{"compound": "rhombohedral vanadium cobalt silicide (VCo2Si3)", "space_group": "R3m", "system": "(11-20) surface plane, 3.7 Å thick", "method": "HISS", "computed VBM–CBM gap [eV]": 0.0}
{"compound": "tetragonal magnesium cadmium oxide (MgCd4O5)", "space_group": "I-4", "system": "(100) surface plane, 7.8 Å thick", "method": "DFT-PBEsol", "computed VBM–CBM gap [eV]": 0.3}
{"compound": "monoclinic TaOI2", "space_group": "C2/m", "method": "PET-MAD-S 1.6+D3(BJ) (machine-learned potential)", "mean atomic volume [Å3/atom]": 27, "measured": "volume = 26.61 Å³/atom (293 K, diffraction)"}
{"compound": "(11-20)-oriented rhombohedral AgInSeTe surface", "space_group": "R3m", "system": "6.7 Å thick", "method": "DFT-r2SCAN", "electron affinity [eV]": 4.6}
{"compound": "cubic intermetallic UNiSn", "space_group": "F-43m", "method": "DFT-PBEsol", "electronic density of states near the Fermi level (within about 0.4 eV) [states/eV per atom]": 2.084, "spin polarisation of the electronic states near the Fermi level [%]": 82.05, "largest on-site spin moment [μB]": 1.739}
{"compound": "trigonal sodium strontium gallium fluoride (NaSrGaF6)", "space_group": "P312", "method": "DFT-PBEsol", "E_f [eV atom⁻¹]": -3.1}
{"compound": "Sr6SiSn2", "space_group": "P-62m", "system": "(10-10) surface, 14.9 Å film", "method": "PET-MAD-S 1.6 (machine-learned potential)", "surface energy [J/m2]": 0.7}
{"compound": "diamond cubic Si", "space_group": "Fd-3m", "system": "Ru substituting for Si, 1 in 54", "method": "PBEsol+DMFT", "largest local d moment surviving at long times in the paramagnet [μB]": 0.000, "max. instantaneous d moment [μB]": 1.331}
{"compound": "monoclinic Ba4Au2AsP", "space_group": "P2/m", "system": "neutral arsenic monovacancy, 32-atom cell, chemical potentials of the pure elements", "method": "BEEF-vdW", "remark": "doubtful: it includes the strain energy of another functional's geometry", "ΔEf [eV]": 2.6}
{"compound": "monoclinic HNiOCl", "space_group": "Cm", "system": "palladium dopant on a nickel site, 1 out of 9", "method": "DFT-PBEsol", "a [Å]": 5.671, "lattice parameter b [Å]": 3.274, "c lattice constant [Å]": 5.832, "average bond length at the dopant site (3 nearest neighbors) [Å]": 2.217, "relative change in mean atomic volume [%]": 1.814}
{"compound": "tetragonal niobium germanide (Nb3Ge2)", "space_group": "P4/mbm", "method": "r2SCAN+D3(BJ)", "mean atomic volume [Å3/atom]": 16}
{"compound": "rock salt indium arsenide", "space_group": "Fm-3m", "system": "neutral gold interstitial, supercell of 32 atoms", "method": "r2SCAN+SOC", "electronic density of states near the Fermi level (within about 0.4 eV) [states/eV per atom]": 0.437}
{"compound": "(10-10)-oriented hexagonal intermetallic Y2Pt3Cu surface", "space_group": "P6_3/mmc", "system": "14.1 Å thick", "method": "optB88-vdW", "workfunction [eV]": 3.7}
{"compound": "zinc blende beryllium selenide", "space_group": "F-43m", "system": "carbon dopant on a selenium site, 1 out of 27", "method": "DFT (LDA)", "largest on-site spin moment [μB]": 0.000}
{"compound": "hexagonal scandium oxide (Sc3O)", "space_group": "P6_3/mcm", "system": "neutral scandium monovacancy, in the scandium-rich limit, using a cell of 24 atoms", "method": "DFT (LDA)", "remark": "doubtful: it includes the strain energy of another functional's geometry", "ΔEf [eV]": 2.6}
{"compound": "hexagonal scandium nickel silicide (Sc2Ni3Si)", "space_group": "P6_3/mmc", "system": "(10-10) surface plane, 12.8 Å thick", "method": "DFT-PBEsol", "workfunction [eV]": 3.7}